| Crystal | Space group | System | Method | Result | experiment |
|---|---|---|---|---|---|
| CuPt-ordered In₂PAs | - | +2% (0001) biaxial strain | GGA-PBEsol | lattice parameter along the a axis 4.308 Å; unit-cell edge length c 20.44 Å; calculated density 5.088 g cm⁻³; average nearest-neighbor distance 2.583 Å; distance from indium to the closest atom in its first coordination shell 2.550 Å; longest In–X distance (X = first-shell neighbor) 2.634 Å | - |
| hexagonal Cs₄SnPI₃ | P6̄m2 | ε_[0001] = +1.5%, uniaxial | GGA-PBE | lattice parameter along the a axis 10.98 Å; unit-cell edge length c 5.073 Å; calculated density 3.327 g cm⁻³; average nearest-neighbor distance 3.508 Å; distance from cesium to the closest atom in its first coordination shell 3.544 Å; longest Cs–X distance (X = first-shell neighbor) 4.359 Å | - |
| monoclinic W₂MoGe₃Si₃ | Cm | - | GGA-PBE | lattice parameter along the a axis 12.33 Å; unit cell dimension b 4.648 Å; unit-cell edge length c 4.653 Å; calculated density 9.720 g cm⁻³; average nearest-neighbor distance 2.624 Å; conventional-cell β 101.0 degrees | - |
| monoclinic scandium aluminate | Cm | ε_[001] = -1.2%, uniaxial | GGA-PBEsol | lattice parameter along the a axis 12.61 Å; unit cell dimension b 3.111 Å; unit-cell edge length c 5.843 Å; calculated density 3.598 g cm⁻³; average nearest-neighbor distance 1.862 Å; distance from oxygen to the closest atom in its first coordination shell 1.794 Å | unstrained ScAlO3 (perovskite, Pnma): density = 4.28 g/cm³ |
| tetradymite-type Sb₂SeTe₂ | - | +1% (0001) biaxial strain | PBE+D3(BJ) | lattice parameter along the a axis 4.230 Å; unit-cell edge length c 28.98 Å; calculated density 6.409 g cm⁻³; average nearest-neighbor distance 2.996 Å; distance from selenium to the closest atom in its first coordination shell 3.003 Å; longest Se–X distance (X = first-shell neighbor) 3.003 Å | unstrained Sb2SeTe2 (R-3m): a = 4.188, c = 29.937 Å (302 K, diffraction) |
| orthorhombic tantalum pentoxide | Pmm2 | +3% (100) biaxial strain | GGA-PBE | lattice parameter along the a axis 3.845 Å; unit cell dimension b 7.639 Å; unit-cell edge length c 6.418 Å; calculated density 7.786 g cm⁻³; average nearest-neighbor distance 1.941 Å; distance from oxygen to the closest atom in its first coordination shell 1.904 Å | unstrained Ta2O5 (phase not stated): density = 8.2 g/cm³ (printed as specific gravity) |
| trigonal VSnSe₄ | P3m1 | -3% (0001) biaxial strain | PBE+D3(BJ) | lattice parameter along the a axis 3.535 Å; unit-cell edge length c 12.18 Å; calculated density 6.115 g cm⁻³; average nearest-neighbor distance 2.588 Å; distance from selenium to the closest atom in its first coordination shell 2.519 Å; longest Se–X distance (X = first-shell neighbor) 2.656 Å | - |
| monoclinic sodium chromite | C2/m | -3% (001) biaxial strain | GGA-PBEsol | lattice parameter along the a axis 4.894 Å; unit cell dimension b 2.891 Å; unit-cell edge length c 5.679 Å; calculated density 4.635 g cm⁻³; average nearest-neighbor distance 2.060 Å; distance from chromium to the closest atom in its first coordination shell 1.979 Å | - |
| Ge2Si | C2/m | at 8 GPa | GGA-PBE | lattice parameter along the a axis 12.86 Å; unit cell dimension b 3.887 Å; unit-cell edge length c 5.486 Å; calculated density 4.640 g cm⁻³; average nearest-neighbor distance 2.341 Å; distance from silicon to the closest atom in its first coordination shell 2.300 Å | - |
| K2PbSiTe4 | C2/m | - | GGA-PBE | lattice parameter along the a axis 16.83 Å; unit cell dimension b 4.215 Å; unit-cell edge length c 7.905 Å; calculated density 4.987 g cm⁻³; average nearest-neighbor distance 3.043 Å; conventional-cell β 102.0 degrees | - |
| rhombohedral MoNiSi₄ | R3̄m | under 2.5 GPa | GGA-PBEsol | lattice parameter along the a axis 3.673 Å; unit-cell edge length c 21.60 Å; calculated density 5.270 g cm⁻³; average nearest-neighbor distance 2.324 Å; Mo-site bond length averaged over the 8 nearest neighbours 2.545 Å | - |
| tetragonal HfZr₃O₈ | P4̄m2 | - | r²SCAN | lattice parameter along the a axis 3.592 Å; unit-cell edge length c 10.43 Å; calculated density 7.160 g cm⁻³; average nearest-neighbor distance 2.070 Å; distance from zirconium to the closest atom in its first coordination shell 2.073 Å; longest Zr–X distance (X = first-shell neighbor) 2.074 Å | - |